Simulation summary

| Compound | Symmetry | System | Functional | Remark | Largest spin moment on one atom [μB] | experimental value |
|---|---|---|---|---|---|---|
| K2Mn3S4 | P2/c | - | DFT-PBEsol | not the ground state | 4.213 | - |
| CsVI3 | No. 194 | - | hybrid DFT (HSE06) | not the ground state | 2.817 | ordered moment = 1.64 μB (for V, neutron diffraction) |
| LiFeSi2O6 (001) surface | No. 15 | thickness t = 9.9 Å | DFT (r2SCAN) | not the ground state | 3.958 | - |
| La2CoCrO6 | No. 148 | - | SOGGA | - | 2.487 | - |
| 3R-AgInO2 | - | Ru(Ag), substituted fraction x = 1/7 | DFT-PBEsol | doubtful: differences from other cells or methods may come from unequal k-meshes, smearings or other settings | 1.716 | - |
| Cs2SrMnBr6 (10-10) surface | No. 164 | thickness t = 20.0 Å | hybrid DFT (HSE06) | - | 4.674 | - |
| Rb2MnF5 | No. 123 | - | DFT (LDA) | - | 3.770 | ordered moment = 3.3 μB (for Mn, give or take 0.1, by neutron diffraction, on a powder) |
| alpha-K3NiO2 | - | - | r2SCAN+rVV10 | - | 0.845 | - |
| U2O2Te (101) surface | No. 139 | thickness t = 3.7 Å | vdW-DF2 | - | 2.672 | - |
| Sr2FeAlO6 | No. 123 | Zn(Al), substituted fraction x = 1/4 | DFT (r2SCAN) | - | 2.873 | - |
| Cu4MnTe2Se2 | No. 5 | - | hybrid DFT (HSE06) | - | 4.184 | - |
| TiCrCl6 | - | atomically thin sheet | DFT (LDA) | - | 2.911 | - |